First-principles data

Task: estimate the r²SCAN result for intermetallic LaAg3Ga (space group Cm, No. 8).
Answer: plasma frequency 3.51 eV, rms Fermi velocity 4.77 ×10⁵ m/s, resistivity times mean free path 21.3 ×10⁻¹⁶ Ω m², lowest plasma frequency 3.16 eV, highest plasma frequency 4.01 eV and resistivity times mean free path along best axis 17.7 ×10⁻¹⁶ Ω m²

Task: estimate the r²SCAN result for intermetallic LaRhIn2 (space group Cmcm, No. 63).
Answer: mean Bader charge (La) 1.37 e, mean Bader charge (Rh) -1.18 e and mean Bader charge (In) -0.10 e

Task: estimate the r²SCAN result for Mo2La2Si2C (space group C2/m, No. 12).
Answer: elastic constant (C46) 6.2 GPa

Q: What does r2SCAN+rVV10 give for NH4SbCl6 (space group C2/c, No. 15)?
A: The quadrupole coupling size (Sb) is 21.6 MHz and the highest NQR line (Sb) is 6.45 MHz.

Q: What does r²SCAN give for hafnium rhodium silicide (HfRh5Si) (space group P4/mmm, No. 123)?
A: The formation energy is -0.70 eV per atom.

Task: estimate the r²SCAN result for intermetallic Cu3Ag (space group P-1, No. 2).
Answer: plasma frequency 8.37 eV, rms Fermi velocity 11.2 ×10⁵ m/s, resistivity times mean free path 8.04 ×10⁻¹⁶ Ω m², lowest plasma frequency 8.06 eV, highest plasma frequency 8.56 eV and resistivity times mean free path along best axis 7.70 ×10⁻¹⁶ Ω m²

Q: What does r2SCAN+rVV10 give for cesium strontium hydride (Cs4SrH6) (space group R-3c, No. 167)?
A: The formation energy is -0.37 eV per atom.

Q: What does r2SCAN+rVV10 give for barium aluminum sulfide (Ba5Al2S8) (space group Cmce, No. 64)?
A: The electron density of states mass is 0.95 m_e, the effective density of conduction states at 300 K is 2.3e+19 per cm³, the distance to the next conduction band is 0.18 eV, the hole mass is 2.2 m_e, the hole density of states mass is 3.2 m_e and the effective density of valence states at 300 K is 1.4e+20 per cm³.

Task: estimate the r²SCAN result for Ho4Co3Ga16 (space group P4/mmm).
Answer: electrons per atom (filled shells, Ga 4p) 2.0 and band centre from the Fermi level (filled shells, Ga 4p) -3.59 eV

Task: estimate the r²SCAN result for triclinic MoZnO4.
Answer: mean Bader basin volume (Zn) 9.2 Å³, mean Bader basin volume (Mo) 11.1 Å³ and mean Bader basin volume (O) 16.2 Å³

Task: estimate the r²SCAN result for intermetallic Ba3InSn8 (space group P3m1, No. 156).
Answer: plasma frequency 2.29 eV, rms Fermi velocity 4.63 ×10⁵ m/s, resistivity times mean free path 48.6 ×10⁻¹⁶ Ω m², lowest plasma frequency 2.10 eV, highest plasma frequency 2.63 eV and resistivity times mean free path along best axis 39.2 ×10⁻¹⁶ Ω m²

Q: What does r2SCAN+rVV10 give for TlBS2 (space group R-3c, No. 167)?
A: The volume is 24.0 Å³ per atom.
Experiment gives TlBS2 (R-3m) a volume of 20.49 Å³/atom (diffraction).

Task: estimate the r²SCAN result for intermetallic Sc5Mg4Ga (space group P4/mmm, No. 123).
Answer: mean Bader basin volume (Sc) 16.9 Å³, mean Bader basin volume (Mg) 26.4 Å³ and mean Bader basin volume (Ga) 32.2 Å³

Task: estimate the r²SCAN result for U2AsN2 (space group P-3m1).
Answer: interband ε2 (3 eV) 12 and interband ε2 (5 eV) 8.2

Task: estimate the r2SCAN+rVV10 result for ZnY6Te3S2 (space group C2/m, No. 12).
Answer: resistivity times mean free path along worst axis 53.9 ×10⁻¹⁶ Ω m²

Q: What does r2SCAN+rVV10 give for C18H12F2O6 (space group P2_1/c, No. 14)?
A: The nearest neighbours (C–H) is 1.08 Å, the nearest neighbours (C–C) is 1.20 Å, the nearest neighbours (C–O) is 1.21 Å and the nearest neighbours (C–F) is 1.35 Å.

Task: estimate the r²SCAN result for 119Sn Mössbauer spectroscopy of intermetallic Hf2Co2Sn (space group Cmmm, No. 65).
Answer: isomer shift against CaSnO3 or SnO2 (Sn) 1.75 mm/s, quadrupole splitting (Sn) 1.97 mm/s, field gradient Vzz (Sn) -22.2 ×10²¹ V/m² and field gradient's asymmetry (Sn) 0.66

Q: What does r2SCAN+rVV10 give for P2Te2S9 (space group Cc, No. 9)?
A: The mean Bader charge (P) is 1.65 e, the mean Bader charge (Te) is 1.22 e and the mean Bader charge (S) is -0.64 e.

Q: What does r²SCAN give for Y2NiZnSi2 (space group Pmm2)?
A: The elastic constant (C11) is 137 GPa, the elastic constant (C12) is 57.9 GPa, the elastic constant (C13) is 57.6 GPa, the elastic constant (C22) is 207 GPa, the elastic constant (C23) is 75.7 GPa and the elastic constant (C33) is 206 GPa.

Task: estimate the r²SCAN result for rubidium mercury scandium fluoride (RbHg2ScF8) (space group P-1, No. 2).
Answer: nearest neighbours (Sc–F) 1.99 Å, nearest neighbours (Hg–F) 2.11 Å and nearest neighbours (Rb–F) 2.71 Å

Q: What does r²SCAN give for intermetallic PdPtAu2Sn6 (space group P2_1/c, No. 14)?
A: The electrons per atom (filled shells, Sn 5s) is 1.6, the band centre from the Fermi level (filled shells, Sn 5s) is -7.08 eV, the electrons per atom (filled shells, Sn 5p) is 2.5 and the band centre from the Fermi level (filled shells, Sn 5p) is -3.30 eV.

Q: What does r²SCAN give for lithium copper aluminum oxide (Li3CuAl2O6) (space group C2/m, No. 12)?
A: The electron mass (along a) is 3.4 m_e and the electron mass (along b) is 5.3 m_e.

Task: estimate the r2SCAN+rVV10 result for strontium indium phosphide (SrIn2P2) (space group R-3m, No. 166).
Answer: hole mass (in the ab plane) 0.62 m_e and hole mass (along c) 0.078 m_e

Q: What does r2SCAN shifted to the HSE06 gap give for dysprosium neptunium nitride (Dy2NpN4) (space group Pbam, No. 55) (remark: 4f levels left out)?
A: The calculated onset above band gap is 0.69 eV, the onset of direct absorption at 10 per μm is 3.52 eV, the direct absorption at 589 nm is 0.00 per μm and the efficiency of an ideal solar cell 0.5 μm thick by direct absorption is 5.3 %.